DFT results

We ran PBE0 on CsCl-type strontium sulphide (remark: without LO-TO splitting) and found that its top zone-centre optical mode is 123 1/cm. Experimentally, SrS (NaCl type, Fm-3m) has a zone-centre TO phonon of 194 cm⁻¹.

When Y3SnN [Pm-3m, no. 221] is calculated with G₀W₀@r2SCAN, the inelastic lifetime τ of 2 eV electrons in the G0W0 approximation is 2.67 fs, the G0W0 electron inelastic mean free path at 2 eV is 1.2 nm, the G0W0 electron inelastic mean free path at 5 eV is 0.4 nm, the hot-hole lifetime at 2 eV (G0W0) is 8.5 fs and the hole λ_inel (2 eV, G₀W₀) is 2.2 nm.

We ran r2SCAN+rVV10 on LiCuGa2Te4 [I-4, no. 82] and found that its formation energy is -0.5 eV/atom.

When PtGeS [Pca21] is calculated with ensemble Monte Carlo (on r2SCAN's valleys corrected by HSE06) (remark: with couplings borrowed from higher states), the electron drift velocity at 100 kV/cm is 0.69 10⁷ cm/s.

When lanthanum monogermanide [Cmcm, no. 63] is calculated with hybrid DFT (HSE06), the calculated E_gap is 0.0 eV. When LaGe (Pnma) is measured, the band gap is 0 eV (a metal, no gap).

When Er2Pd3Ga5 [Cmc2_1, no. 36] is calculated with DFT (r2SCAN), the bulk modulus B_0 is 112 GPa.

When CuHgInTe3 [Cc, no. 9] is calculated with HSE06+D3, the formation energy is -0.3 eV/atom.

When Ba2Ga6O11 [Pnnm, no. 58] is calculated with PBE0, the calculated E_gap is 5.3 eV.

We ran DFT (r2SCAN) on thortveitite-type indium disilicate and found that its static k value is 9.

We ran hybrid DFT (HSE06) on BiSbTe [Pnma, no. 62] and found that its magnetization M is 0.0 μ_B/atom.

When Ho2CdH2 [I4/mmm, no. 139] is calculated with DFT (r2SCAN), the bulk modulus B_0 is 74 GPa.

When Na2CrF4 [P21/c] is calculated with hybrid DFT (HSE06), the calculated E_gap is 3.6 eV.

We ran DFT (r2SCAN) on a (11-23)-oriented surface of Li3ScIn4 [R-3m, no. 166] and found that its specific surface energy is 0.8 J/m2.

We ran DFT (r2SCAN) on Zr3In2Al [P4/mmm] and found that its calculated E_gap is 0.0 eV.

When Gd7Ir2Se2 [Imm2] is calculated with DFT (r2SCAN), the volume per atom is 26 Å3/atom.

We ran DFT (r2SCAN) on Sc2Ni2Tl [Cmmm, no. 65] and found that its volume per atom is 18 Å3/atom.

We ran the Bethe-Salpeter equation for an X-ray absorption spectrum (on r2SCAN's bands) on strontium hexahydroxozincate [P2_1/c, no. 14] (element: O, site: O3) (remark: at one of O's 3 sites) and found that its BSE absorption cross-section at the first O K-edge peak is 2.37 Mb.

When the (001) surface of TaVC [P2/m] is calculated with r2SCAN+rVV10, the specific surface energy is 3.2 J/m2.

When LaLuPt [P4/nmm, no. 129] is calculated with r2SCAN+D4, the bulk modulus B_0 is 74 GPa.

We ran DFT (r2SCAN) on A-site-ordered perovskite LaMn3Cr4O12 and found that its bulk modulus B_0 is 221 GPa.

We ran DFT (r2SCAN) on SrZrTeO6 [P312] and found that its shear modulus G is 44 GPa and its Young's modulus E is 114 GPa.

When a (10-1)-oriented surface of Cu5Au4Al [P-1, no. 2] is calculated with DFT (r2SCAN), the vacuum work function is 4.8 eV.

When the (001) surface of ErAgTe2 [P-421m] is calculated with r2SCAN+rVV10, the specific surface energy is 0.5 J/m2.

When Ba4Ti3O10 [I4/mmm] is calculated with DFT (r2SCAN), the magnetization M is 0.0 μ_B/atom.

We ran DFT (r2SCAN) on Mg3ZnO4 [Pmn21] and found that its BTE-calculated LTC along the a axis at 300 K using r2SCAN is 29.02 W/m-K, its κ_L along b at 300 K (r2SCAN, phonon BTE) is 27.03 W/m-K, its c-axis phonon thermal conductivity κ_ph at T = 300 K (Boltzmann transport equation, r²SCAN meta-GGA) is 35.85 W/m-K, its Λ_50 at 300 K (phonon BTE, r2SCAN) is 97.6 nm, its average lattice thermal conductivity κ_L at 300 K without isotope scattering (Boltzmann transport equation, r2SCAN) is 32.72 W/m-K and its τ_4ph⁻¹/τ_tot⁻¹ for heat-carrying modes (r2SCAN-BTE, T = 300 K) is 4.1 %.

When C5N6 [P3_221, no. 154] is calculated with DFT (r2SCAN), the ion-clamped dielectric constant (r²SCAN) is 2.92.

When K3AsSe3 [P2_13, no. 198] is calculated with strained cells' levels (r2SCAN, without spin-orbit coupling), the valence-band deformation potential is 1.2 eV.

When a (001)-oriented surface of Ba2Pd2Sn [Immm, no. 71] is calculated with r2SCAN+rVV10, the vacuum work function is 1.9 eV.

We ran hybrid DFT (HSE06) on TlCuTiSe3 [P2_1/m, no. 11] and found that its formation energy is -0.9 eV/atom.

We ran r2SCAN+rVV10 on CsHoTe2 [R-3m, no. 166] and found that its density is 5.99 g cm⁻³ and its energy above the convex hull of competing phases is -82 meV atom⁻¹.

When Ca2MgIr2 [Immm, no. 71] is calculated with DFT (r2SCAN), the formation energy is -0.4 eV/atom.

We ran DFT (r2SCAN) on a (121)-oriented surface of Ca2FeSbO6 [P2_1/m, no. 11] and found that its specific surface energy is 1.2 J/m2.